| crystal | symmetry | functional | bulk modulus B<sub>0</sub> [GPa] | lab value |
|---|---|---|---|---|
| MgSe | Pa-3 | r²SCAN+rVV10 | 51 | MgSe (Fm-3m): bulk modulus = 62.8 GPa (powder, energy-dispersive X-ray diffraction under pressure) |
| wurtz-stannite Ag<sub>2</sub>CdGeS<sub>4</sub> | - | r²SCAN | 59 | - |
| NaSr<sub>4</sub>SnSe<sub>2</sub>S<sub>2</sub> | Pmmn | r²SCAN | 39 | - |
| Li<sub>3</sub>Mg<sub>5</sub>Ti<sub>14</sub>Si<sub>2</sub>O<sub>32</sub> | P1 | r²SCAN+U | 148 | - |
| Sr<sub>6</sub>Mn<sub>2</sub>TiGe<sub>3</sub>O<sub>18</sub> | Cmmm | r²SCAN | 192 | - |
| HfZrWC<sub>3</sub> | P6<sub>3</sub>mc | r²SCAN | 289 | - |
| haydeeite (Cu<sub>3</sub>Mg(OH)<sub>6</sub>Cl<sub>2</sub>) | - | r²SCAN+U+rVV10 | 51 | - |
| Ti<sub>5</sub>Si<sub>3</sub>Te | C2/c | r²SCAN | 127 | - |
| CdBe3Te4 | Pmn21 | r²SCAN+rVV10 | 55 | - |
| Zn<sub>5</sub>Ga<sub>10</sub>Se<sub>12</sub>S<sub>8</sub> | I-42m | r²SCAN+rVV10 | 52 | - |
| SrMgIr | P4/nmm | r²SCAN+rVV10 | 59 | - |
| LaGdUO<sub>6</sub> | P-3m1 | r²SCAN | 167 | - |
| Sc2Rh3Ga9 | C2/c | r²SCAN | 134 | - |
| SrLaAlTiO<sub>6</sub> | P4bm | r²SCAN | 195 | - |
| CrGe<sub>2</sub> | I4/mcm | r²SCAN | 70 | - |
| CsSc5Hf2S12 | C2/m | r²SCAN+rVV10 | 37 | - |